r2SCAN predicts that barium monoferrite (P6_3) has an average volume per atom of 16 Å3/atom. Experiment gives BaFe2O4 (Cmc21) a volume of 15.40 Å³/atom (diffraction).
r2SCAN gives BaAgGe (Imm2) a modulus of rigidity (G) of 23 GPa and an elastic modulus of 59 GPa.
r²SCAN+rVV10 gives CuMg2GaS4 (Pmn2_1) a net magnetic moment μ of 0.0 μB/atom.
r²SCAN+rVV10 predicts that RbBa2P5O15 (Pc) has a modulus of rigidity (G) of 22 GPa and an elastic modulus of 58 GPa.
r2SCAN gives Ag2BeSnTe4 (I-4) (carriers: holes, per-atom: 0.05) a SC transition temperature (r2SCAN, hole-doped, 0.05 h⁺/atom) of 0.0 K, an anisotropic Tc at a doping of 0.05 holes per atom (r2SCAN) of 0.0 K, an EPC constant λ at a p-type doping level of 0.05 holes/atom (r2SCAN) of 0.24 and an Allen–Dynes log-average phonon frequency (0.05 holes/atom, r2SCAN) of 8.3 meV.
PBEsol, with HSE06's band energies predicts that Mg2Ga2Se4S (P-3m1) has a ρ_acoustic/ρ_total for holes, to the nearest 5% of 0.00 %, a momentum relaxation time τm for holes of 12 fs, a c-axis hole mobility (tetragonal, trigonal or hexagonal crystal) of 0.0 cm² V⁻¹ s⁻¹, a hole mobility along the highest-mobility axis (full matrix elements) of 35 cm² V⁻¹ s⁻¹, a magnitude of the Seebeck coefficient at a hole concentration of 10¹⁸ cm⁻³ in that model of 430 uV/K and a hole DOS effective mass from the HSE06 band structure of 1.15 m₀.
r2SCAN predicts that Li4Zn3Ga (P-4m2) has a mass per unit volume of 4.30 g/cm3, a ΔE vs. competing phases of -1 meV/atom, a cohesive energy (E_coh) of 1.97 eV/atom and a density of states at the Fermi level of 0.25 per eV per atom.
r2SCAN predicts that the (001) surface of Ag2HgSiSe4 (I-42m) (remark: may be polar) has a specific surface energy of 0.9 J/m2.
r2SCAN gives TiCo4Ga3 (I4/mmm) a max. atomic moment of 0.96 μ_B, a magnetisation μ0M of 0.00 T, an absolute spin polarisation at the Fermi level of 0.00 % and an E(lowest non-FM order) − E(FM) of -40 meV per magnetic atom.
r2SCAN gives MgRuF6 (R-3) an E_f of -2.7 eV/atom.
r2SCAN predicts that CdInSbTe (R3m) has an EPC constant λ at a p-type doping level of 0.1 holes/atom (r2SCAN) of 0.36, an Allen–Dynes log-average phonon frequency (0.1 holes/atom, r2SCAN) of 6.3 meV, an anisotropic Tc at a doping of 0.1 holes per atom (r2SCAN) of 0.1 K and a SC transition temperature (r2SCAN, hole-doped, 0.1 h⁺/atom) of 0.1 K.
r2SCAN predicts that AgCd2GaTe4 (I-42m) has an electronic dielectric permittivity εel (r2SCAN meta-GGA) of 8.51.
HSE06 gives RbScSnO4 (Pm) a computed smallest direct band-gap energy Eg,dir of 4.72 eV, a mass per unit volume of 4.45 g/cm3 and a ΔE vs. competing phases of 24 meV/atom.
a learned potential, harmonic, on a structure that the potential relaxed and DFT didn't gives Si(NH2)2F2 (C2/m) a lowest zone-center optical phonon frequency (MLIP, imaginary shown as negative) of 143 1/cm, a highest Γ-point phonon frequency without LO-TO splitting (machine-learning potential) of 3554 1/cm, a lowest phonon frequency at cell-doubling wavevectors from a machine-learning potential (negative if imaginary) of 22 1/cm, a largest imaginary phonon frequency from a machine-learning potential (given as negative, 0 if none) of 0 1/cm, a MLIP maximum phonon frequency of 3578 1/cm and a first moment of the normalised phonon DOS from a machine-learned potential of 1093 1/cm.
PBEsol, with HSE06's band energies gives K3Cd2SbO6 (C2/m) an acoustic-phonon resistivity share ρac/ρ for electrons (nearest 5%) of 0.00 %, an electron momentum scattering time of 20 fs, a μe (best axis, full e–ph matrix elements) of 110 cm² V⁻¹ s⁻¹, a thermopower magnitude at an electron density of 10¹⁸ cm⁻³ from the same model of 310 uV/K, a m*_DOS (electrons, HSE06 bands) of 0.35 m₀ and an electron mobility weighted by the density-of-states effective mass to the power 3/2 of 20 cm² V⁻¹ s⁻¹.
strained cells' levels (r²SCAN, without spin-orbit coupling) predicts that SrIn2N2 (R-3m) has a hole deformation potential of 2.6 eV.
r2SCAN gives Sc2OsAu (Fm-3m) a vF (rms) of 6.52 10⁵ m/s, a plasma frequency along the a axis of 5.90 eV, an ωp (E ∥ b) of 5.90 eV and a c-axis plasma frequency of 5.90 eV.
PBEsol gives NaCl-type scandium monoselenide an Allen–Dynes logarithmic average frequency of 12.5 meV, a clean-limit London penetration depth of 45 nm, an intrinsic coherence length ξ0 of 64 nm, a relative spread of the superconducting gap Δk across the Fermi surface of 66 % and an electron–phonon coupling constant times mean square phonon energy of 209 meV².
r2SCAN gives ZrNb2C2 (R-3m) an average volume per atom of 14 Å3/atom.
r2SCAN gives the (01-13) surface of Mn6Co5Ge (P3m1) a specific surface energy of 2.3 J/m2.
HSE06 predicts that Sr2OSe (Pmmn) has a computed energy band gap of 3.2 eV.
vdW-DF-cx gives GST124 (R3m) a net magnetic moment μ of 0.0 μB/atom.
HSE06 predicts that Ra5Ga6O14 (Cmc2_1) has an average volume per atom of 17 Å3/atom.
r2SCAN predicts that Ba3SrO4 (Pm-3m) has an E_f of -2.8 eV/atom.